Calculated properties

DFT (PBEsol) predicts that Mg2Hg2S3Se [Cmm2, No. 35] (using the Mg2Cd2S3Se cell parameters) has a theoretical bandgap of 0.90 eV.
DFT (r2SCAN) predicts that Mg2NCl [R-3m, No. 166] has a m_e* of 0.26 m_0.
r²SCAN+D3(BJ) predicts that C8H4N2Se2 [P2_1/c, No. 14] (P = 0.5 GPa) has a lowest Γ-point phonon frequency excluding acoustic modes (imaginary reported as negative) of 34.99 cm^-1.
hybrid DFT (HSE06) gives Cs2TlCl5 [I4mm, No. 107] (uniaxial strain ε = +1.5% along [110]) a cell parameter a of 7.945 Å, a unit-cell parameter c of 9.829 Å, a density ρ of 3.467 g/cm³, an average nearest-neighbor distance of 2.801 Å, a shortest Cl–neighbor distance in the first coordination shell of 2.455 Å and a d_max from Cl to its first coordination shell of 2.564 Å.
mBEEF predicts that TbPtC2 [Amm2, No. 38] (uniaxial strain ε = +1% along [100]) (remark: doubtful: the run may have ended in a false, metastable or unconverged electronic or spin state) has a density of states within about 0.2 eV of the Fermi energy of 0.763 states/eV per atom, a ⟨v_F⟩ of 1.449 10⁵ m/s, a near-E_F spin polarization of -74.74 % and a maximum site-projected spin moment of 5.639 μB.
GW (G₀W₀@PBEsol) predicts that cubic Hf3N4 [I-43d] has a theoretical E_g (direct) of 1.698 eV. As measured, it has a band gap of 1.8 eV (cubic Th3P4 type, nearly direct; spectroscopy combined with theory, soft X-ray spectroscopy).
rSCAN predicts that Sr2LaMn2O7 [I4mm, No. 107] (spin-polarized, FM) has a density of states within about 0.4 eV of the Fermi energy of 0.090 states/eV per atom, a near-E_F spin polarization of 99.88 % and a maximum site-projected spin moment of 3.313 μB. Experimentally, Sr2LaMn2O7 (bilayer Ruddlesden-Popper, tetragonal, type-A AFM, I4/mmm) has an ordered moment of 2.63 μB (for Mn, 20 K, single crystal neutron diffraction).
DFT (r2SCAN) gives LaAlO3 [P2_1/m, No. 11] a ΔH_f of -3.52 eV/atom. When La2Al2O6 (R-3c) is measured, the formation enthalpy is -3588 kJ/mol (298 K).
MGGAC predicts that V3AuN [P4/mmm, No. 123] (using the Mn3AuN cell parameters) has a density of states within about 0.4 eV of the Fermi energy of 0.828 states/eV per atom.
DFT (r2SCAN) predicts that V3NbCo2 [P4/mmm, No. 123] (remark: doubtful) has an atomic volume of 13.3 Å³/atom.
DFT (r2SCAN) gives Hf3Co [Cmcm, No. 63] an atomic volume of 19.1 Å³/atom.
r²SCAN+rVV10 predicts that ScHfFeGe2 [C2/m] has an atomic volume of 16.4 Å³/atom.